Computed values

| formula | space group | system | functional | formation energy [eV/atom] | experiment |
|---|---|---|---|---|---|
| Mg3Rh2Hg | P-3m1 | - | r2SCAN meta-GGA | -0.4 | - |
| ThP2S6 | P42/m | - | r2SCAN meta-GGA | -1.0 | - |
| manganese metagermanate ilmenite | - | - | r2SCAN meta-GGA | -1.9 | - |
| Tm₂PbTe | I4₁/amd | - | r2SCAN+rVV10 | -1.1 | - |
| InGeTe | R-3m | - | r2SCAN+rVV10 | -0.3 | - |
| Pb₂Pa₂O₇ | Cmmm | - | r2SCAN meta-GGA | -2.9 | - |
| CsHg4Ga5Se12 | P1 | - | r2SCAN+rVV10 | -0.6 | - |
| FeSb₂O₄ | P4₂/mbc | - | r2SCAN+U | -1.5 | - |
| ZrGeTe₃ | R-3 | - | r2SCAN meta-GGA | -0.5 | - |
| CuSi₆₄ | R-3m | - | r2SCAN meta-GGA | 0.0 | - |
| CsCdP | P4/nmm | - | r2SCAN+rVV10 | -0.5 | - |
| Zr₃Ag₄Zn₂ | Cccm | - | r2SCAN meta-GGA | -0.2 | - |
| zinc telluride | - | - | HSE06 hybrid DFT | -0.6 | formation enthalpy = -119.2 kJ/mol, or -0.6177 eV/atom (experimental value from handbooks) |
| MgNi₂O₄ | I4₁/amd | - | r2SCAN meta-GGA | -1.6 | - |
| L12 Cu₃Al | - | - | revTPSS | -0.2 | Cu3Al (phase not stated): formation enthalpy = -16.8 kcal/mol (298 K) |
| GdCuZn₂ | Pnma | - | r2SCAN+rVV10 | -0.3 | - |
| Ba₃OTe₂ | Pnma | - | r2SCAN+rVV10 | -2.3 | - |
| RaSr3Ca4Co4(PO4)8 | P1 | - | r2SCAN+U | -2.8 | - |
| Li2CuP | P63/mmc | - | r2SCAN meta-GGA | -0.6 | - |
| CaPbAl₄O₈ | P2₁ | - | r2SCAN meta-GGA | -3.0 | - |
| MnGa₂ | P-1 | - | r2SCAN meta-GGA | -0.1 | - |
| Li2B2Se5 | C2/c | - | r2SCAN+rVV10 | -0.6 | - |
| 3C-silicon carbide | - | - | HSEsol | -0.3 | formation enthalpy = -62.7 kJ/mol, or -0.325 eV/atom (3C, 298 K) |
| Al₂SiSe | I-42d | - | r2SCANh | -0.4 | - |
| AgGe₂Te₃ | P-3m1 | - | r2SCAN+rVV10 | 0.0 | - |
| ErBiTe₃ | R3m | - | r2SCAN+rVV10 | -0.9 | - |
| Ca₂Ge₃O₈ | C2/m | - | r2SCAN meta-GGA | -2.4 | - |
| Na2O | Fm-3m | no spin | r2SCAN meta-GGA | -1.4 | Na2O (anti-fluorite, Fm-3m): formation enthalpy = -99.4 kcal/mol, or -1.44 eV/atom (298 K) |
| Ta₂Ni₃ | I4/mmm | - | r2SCAN meta-GGA | -0.2 | - |
| Ag₈Ge₃SiSe₄S₈ | Cm | - | r2SCANh | -0.3 | - |
| Rb3SbSe3 | P213 | - | r2SCAN+rVV10 | -1.1 | - |
| Ag₂BeSnS₄ | I-42m | - | r2SCAN+rVV10 | -0.5 | - |